Within SevenNet-0 (machine-learned potential), Pb2TiSnO6 [Pmm2] (+2.4% (001) biaxial strain) is found to have an energy relative to the unstrained cell of 9.325 meV/atom and a mean in-plane stress, positive in tension of 4.686 GPa.

Within r2SCAN+SOC, Y2InPb5 [I4/mmm] is found to have a bulk modulus of 55 GPa.

Pb2TeO5 [C2/c] was studied in MACE-MPA-0 (machine-learned potential), where its energy of formation equals -1.30 eV per atom.

Experiment gives SnS2 (P-3m1) an electronic permittivity of 5.7 (along c) and a refractive index of 2.16 (along c). SnS2 [I-42d] was studied in DFT (LDA), where its lowest optical phonon at the zone centre (negative if imaginary) equals 59.91 cm⁻¹, its mean electronic relative permittivity equals 6.964 and its long-wavelength refractive index (mean over directions) equals 2.639.

AuInO2 [R-3m] (-1% uniaxial strain along [11-20]) was studied in DFT-r2SCAN, where its calculated smallest direct gap equals 1.337 eV.

MoReS4 [Pmma] (+1.5% [010] uniaxial strain) was studied in PBE+D3(BJ), where its volume equals 17.1 Å³ per atom.

LaYTi2O6 [P4/mmm] was studied in DFT-PBEsol, where its density of states within about 0.2 eV of the Fermi level equals 0.387 states/eV per atom.

Measurements on CaSi2 (R-3m) find a formation enthalpy of -113.4 kJ/mol (6-layer polytype, powder, 298 K, Knudsen effusion mass spectrometry and microbalance). 6R-CaSi2 [R-3m] was studied in revPBE, where its energy of formation equals -0.36 eV per atom.

ScGa2AlO6 [R3] (-1.5% (0001) biaxial strain) was studied in MACE-MPA-0 (machine-learned potential), where its energy relative to the unstrained cell equals 6.038 meV/atom and its mean in-plane stress, positive in tension equals -6.555 GPa.

ordered Ba0.75Sr0.25Zr0.5Hf0.5O3 [I4mm] was studied in SevenNet-0 (machine-learned potential), where its energy of formation equals -3.34 eV per atom.

Within DFT-PBEsol, BePr3PSe4 [P-43m] (at p = 1 GPa) is found to have a lattice constant a of 6.163 Å, a density of 5.524 g/cm³, a mean distance to the nearest neighbour of 2.500 Å, a shortest distance from Be to its first shell of neighbours of 2.157 Å, a longest distance from Be to its first shell of neighbours of 2.157 Å and a change in volume of -1.602 %.

Within PBE+D3(BJ), NbPtSe4 [C2/m] is found to have an energy of formation of -0.45 eV per atom.